| formula | symmetry | system | theory | remark | result | experimental value |
|---|---|---|---|---|---|---|
| MoOs$_{2}$Al | Fm$\bar{3}$m, no. 225 | - | DFT-PBEsol | - | density of states within about 0.2 eV of the Fermi level 0.603 states/eV per atom; mean Fermi velocity 3.597 10⁵ m/s; shear modulus (Hill average) 123.4 GPa; Young's modulus (Hill average) 325.2 GPa; elastic constant C11 423.2 GPa; elastic constant C12 235.2 GPa | - |
| NbW₂GeSi₅ | I4mm | - | DFT-PBE | - | density of states within about 0.2 eV of the Fermi level 0.214 states/eV per atom | - |
| TiCoNi2Al2 | Amm2 | - | DFT (LDA) | - | density of states within about 0.2 eV of the Fermi level 0.628 states/eV per atom | - |
| GeInSbS$_{4}$ | I$\bar{4}$m2, no. 119 | in the unit cell of GeBiSbS$_{4}$ | DFT-PBEsol | doubtful | density of states within about 0.2 eV of the Fermi level 0.094 states/eV per atom | - |
| NaMoO$_{2}$ | R$\bar{3}$m, no. 166 | - | DFT-r2SCAN | - | density of states within about 0.2 eV of the Fermi level 0.255 states/eV per atom; mean Fermi velocity 6.558 10⁵ m/s | - |
| NbWS$_{2}$Se$_{2}$ | P$\bar{6}$m2, no. 187 | - | DFT-r2SCAN | - | density of states within about 0.2 eV of the Fermi level 0.433 states/eV per atom | - |
| L12 Pt3Fe | Pm-3m | - | LAK | not the ground state | density of states within about 0.2 eV of the Fermi level 0.508 states/eV per atom; mean Fermi velocity 5.267 10⁵ m/s; spin polarisation near the Fermi level -35.45 %; largest spin moment on one atom 3.612 μB | ordered moment = 3.3 μB (for Fe, neutron diffraction) |
| SbNbS$_{4}$ | P$\bar{6}$m2, no. 187 | - | PBE+D3(BJ) | - | density of states within about 0.2 eV of the Fermi level 0.639 states/eV per atom | - |
| CoAgCu | P3m1, no. 156 | - | DFT-PBE | not the ground state | density of states within about 0.2 eV of the Fermi level 0.807 states/eV per atom; spin polarisation near the Fermi level -61.56 %; largest spin moment on one atom 1.642 μB | - |
| Ga$_{3}$PAsSb | P3m1, no. 156 | - | WC | doubtful | density of states within about 0.2 eV of the Fermi level 0.030 states/eV per atom | - |
| zirconium nitride (ZrN) | P6$_{3}$/mmc, no. 194 | uniaxial [0001] strain of +0.5% | DFT-PBEsol | - | density of states within about 0.2 eV of the Fermi level 0.383 states/eV per atom; mean Fermi velocity 4.596 10⁵ m/s; energy relative to the unstrained cell 0.531 meV/atom; uniaxial stress, positive in tension 2.615 GPa | - |
| Mn$_{2}$CuAl | Pmmm, no. 47 | +1.5% shear, axes [010] and [100] | DFT-PBEsol | - | density of states within about 0.2 eV of the Fermi level 0.804 states/eV per atom; mean Fermi velocity 3.141 10⁵ m/s; spin polarisation near the Fermi level -35.96 %; largest spin moment on one atom 2.627 μB; energy relative to the unstrained cell 1.113 meV/atom | - |
| SrNi$_{2}$ZrO$_{6}$ | P4/mmm, no. 123 | pressure: 12 GPa | WC | - | density of states within about 0.2 eV of the Fermi level 0.246 states/eV per atom | - |
| tetragonal diplatinum silicide | - | - | DFT-PBE | - | density of states within about 0.2 eV of the Fermi level 0.253 states/eV per atom; mean Fermi velocity 10.44 10⁵ m/s; Drude plasma energy (mean over directions) 7.058 eV; Drude plasma energy (in the basal plane) 5.918 eV; Drude plasma energy (along c) 8.909 eV; resistivity times mean free path, ρλ (mean over directions) 11.24 10⁻¹⁶ Ω m² | - |
| L12 MnNi$_{3}$ | - | - | DFT-PBEsol | - | density of states within about 0.2 eV of the Fermi level 1.149 states/eV per atom; mean Fermi velocity 2.363 10⁵ m/s; spin polarisation near the Fermi level 12.70 %; shear modulus (Hill average) 105.2 GPa; Young's modulus (Hill average) 269.0 GPa; elastic constant C11 287.7 GPa | - |
| Pt$_{6}$ZnAl | P4/mmm, no. 123 | in the unit cell of Pt$_{6}$ZnSn | DFT-PBEsol | - | density of states within about 0.2 eV of the Fermi level 0.847 states/eV per atom | - |